Simulation summary

lithium aluminum oxide(001) surface [P4_12_12], 6.3 Å film by DFT (PBEsol) => IP 6.39 eV
Sc4AlInN6 (scandium aluminum indium nitride) [C2/m] by DFT (PBEsol) => incompressibility 211 GPa
ilmenite cadmium titanium oxide(10-11) surface [R-3], 17.4 Å film by DFT (PBEsol) => calculated electronic band gap 2.76 eV; vs experimental value: CdTiO3 (R-3): band gap = 3.98 eV (film, 125.07 nm, UV-Vis transmission)
TiSiGe(100) surface [C2/m], 13.7 Å film by DFT (PBEsol) => mean nearest-neighbor separation 2.533 Å, height difference between the highest and lowest nuclei in the film 12.08 Å, shortest nearest-neighbor distance 2.418 Å
SnSi5 (tin silicide) [P3m1] by MACE-MPA-0 (machine-learned potential) => average volume per atom 22.8 Å3/atom
ScGaN2 [R-3m], neutral Ga vacancy, under +1% of biaxial strain in the (0001) plane ({111} on the underlying cubic axes), 28-atom cell, from the pure elements by DFT-LDA (remark: doubtful: it includes the strain energy of another functional's geometry) => E_f 5.81 eV
cubic lithium bismuthide, cadmium replacing lithium (next to 4 Bi and 4 Li), 1 in 24 by DFT (PBEsol) => substitution energy E_sub 1.39 eV
SnSSe [P3m1], two-dimensional (2D) nanosheet, 5 layers by r²SCAN+D3(BJ) (remark: doubtful) => E_vac − E_CBM 5.73 eV
ordered Hg0.25Zn0.75S [P-4m2], neutral mercury vacancy, under +1.2% of biaxial strain in the (001) plane (on the ordered crystal's own axes), 32-atom cell, from the pure elements by SevenNet-l3i5+D3(BJ) (machine-learned potential) => E_f 2.00 eV
Ag-Ga-Sn compound Ag2GaSn [P-6m2], (11-20) face, 6.5 Å film by DFT (PBE) => work function 4.26 eV
Sc2InAlO6 [R3] by DFT (r2SCAN) => lattice parameter along the a axis 5.236 Å, c lattice constant 14.00 Å
GeSi2N4 [R3m], neutral silicon antisite on the germanium site (6-fold site), 28-atom cell, from the pure elements by MACE-MPA-0 (machine-learned potential) => E_f -2.79 eV
BiSb3O4Br4, silicon replacing antimony (site 2 of 2) in a sheet, 1 in 6 by HSE03 => calculated largest gap near EF 1.834 eV, calculated occupied-unoccupied gap 0.000 eV
Ca2HfZrS6 (calcium hafnium zirconium sulfide) [R3] by DFT (r2SCAN) (remark: doubtful: it includes the strain energy of another functional's geometry) => CaZrS3–CaHfS3 mixing energy (R32 endmembers as reference) -0.147 meV atom⁻¹
iridium dioxide [P4_2/mnm], phosphorus replacing oxygen, 1 in 16 by DFT (r2SCAN) (remark: doubtful: it includes the strain energy of another functional's geometry) => substitution energy E_sub 2.36 eV
SiGe3P4Br4 [C2] by DFT (PBE) (remark: doubtful: it includes the strain energy of another functional's geometry) => SiPBr–GePBr mixing energy (Ima2 endmembers as reference) -12.84 meV atom⁻¹